PBE predicts that Fe13Mn3 (P4/mmm, #123) has a net spin moment of 1.86 Bohr magnetons per atom.
PBEsol gives ScBiFe2O6 (R3, #146) ((0001) in-plane biaxial strain of +1.5%) a net spin moment of 0.60 Bohr magnetons per atom.
RPBE gives PVO3 (P4mm) (at 5 GPa) a net spin moment of 0.24 Bohr magnetons per atom.
Measurements on Ni0.75Pd0.25 (alloy, Fm-3m) at ambient pressure find a saturation moment per atom of 0.59 μB. PBE gives Ni3Pd (Fm-3m, #225) (pressurized to 2.5 GPa) a net spin moment of 0.52 Bohr magnetons per atom.
r2SCAN predicts that FeCoSb4 (P2/m, #10) has a net spin moment of 0.17 Bohr magnetons per atom.
HSEsol predicts that InFeO3 (Pm-3m, #221) has a net spin moment of 0.90 Bohr magnetons per atom.
Experimentally, Ni (Fm-3m) has a saturation moment per atom of 0.604 μB (fcc). r2SCAN gives fcc Ni (initial space group Fmmm, No. 69) a net spin moment of 0.70 Bohr magnetons per atom.
PBE gives Fe2Co5Pt3 (P3m1) a net spin moment of 1.45 Bohr magnetons per atom.
r2SCAN gives TiIn (Pm-3m, #221) (remark: doubtful) a net spin moment of 0.28 Bohr magnetons per atom.
PBE gives CuZn2CdO4 (Pm, #6) (remark: doubtful: the cell isn't fully relaxed) a net spin moment of 0.00 Bohr magnetons per atom.
PBEsol predicts that K2CuCl4 (P4/mmm, #123) (remark: not the ground state) has a net spin moment of 0.14 Bohr magnetons per atom.
PBEsol gives Fe3Co2Mn (Cmmm, #65) a net spin moment of 2.15 Bohr magnetons per atom.
PBE+U gives Sr3MnVO7 (Amm2, #38) a net spin moment of 0.33 Bohr magnetons per atom.
PBEsol predicts that FeSb3 (Im-3) has a net spin moment of 0.25 Bohr magnetons per atom.
PBE gives V5Cu4Ga4 (I4/m, #87) a net spin moment of 0.00 Bohr magnetons per atom.
PBE predicts that TaCrN2 (P-6, #174) has a net spin moment of 0.29 Bohr magnetons per atom.
r2SCAN gives RhCo (R-3m) a net spin moment of 0.00 Bohr magnetons per atom.
vdW-DF2 predicts that Mn2Ni3Zn (P4/mmm, #123) has a net spin moment of 1.44 Bohr magnetons per atom.
PBE gives Fe2Co2PdNi3 (Pmm2, #25) a net spin moment of 1.39 Bohr magnetons per atom.
LAK predicts that rock-salt NiO (remark: not the ground state) has a net spin moment of 1.00 Bohr magnetons per atom.
Experimentally, unstrained Ni2MnIn (Fm-3m) has a saturation moment per atom of 1.143 μB (low-temperature magnetization). optB86b-vdW predicts that L21 Ni2MnIn (biaxially strained by -2.4% in the (001) plane, cell otherwise fixed) has a net spin moment of 1.03 Bohr magnetons per atom.
PBE predicts that Mn6AuGaC2 (P4/mmm, #123) has a net spin moment of 1.44 Bohr magnetons per atom.
PBE+U gives Gd12Fe6Sn (Im-3) a net spin moment of 4.23 Bohr magnetons per atom.
r2SCAN predicts that NbTi2VS8 (P2/m, #10) has a net spin moment of 0.15 Bohr magnetons per atom.